GaAlN2 (P3m1) | PET-MAD-S 1.6 (machine-learned potential) | second-order elastic constant C44: 103.0 GPa | isotropic Poisson ratio (VRH): 0.248 | Vickers hardness (empirical model): 17.81 GPa | vL (polycrystal): 8.612 km s⁻¹ | polycrystalline transverse sound velocity: 4.984 km s⁻¹ | Debye temperature from elastic constants: 742.8 K
HfZr3O8 (I-42m) | GGA-PBEsol | lowest optical phonon frequency at Γ (imaginary shown as negative): 85.31 cm⁻¹ | one-third of the trace of the high-frequency dielectric tensor: 5.481 | long-wavelength refractive index n∞ averaged over polarisation directions: 2.341 | double refraction (ne − no): -0.123
fcc niobium dihydride | LDA | mean density of states in a window of roughly ±0.2 eV centred on EF: 0.314 states/eV per atom | Fermi velocity averaged over the Fermi surface: 5.663 10⁵ m/s | shear modulus (VRH average): 83.68 GPa | Young's modulus (Voigt–Reuss–Hill average): 220.3 GPa | second-order elastic constant C11: 297.1 GPa | second-order elastic constant C12: 151.6 GPa
SnBi2Te4, sheet | GGA-PBEsol | computed band-gap energy: 0.70 eV
zirconium monosilicide (Pnma, #62), cell parameters taken from TiSi | r²SCAN | mean density of states in a window of roughly ±0.2 eV centred on EF: 0.199 states/eV per atom
ordered In0.5Ga0.5N (P3m1, #156), cell parameters taken from InAlN2 | GGA-PBEsol | computed band-gap energy: 0.42 eV; vs measured: In0.5Ga0.5N (alloy, wurtzite, P63mc): band gap 1.75 eV (film, 295 K, optical absorption)
lead zirconate (P4mm, #99) | GGA-PBEsol | lowest optical phonon frequency at Γ (imaginary shown as negative): -54.02 cm⁻¹
FeBa2F6 (Cmce, #64) | PBE+U | formation energy from the elements: -3.66 eV/atom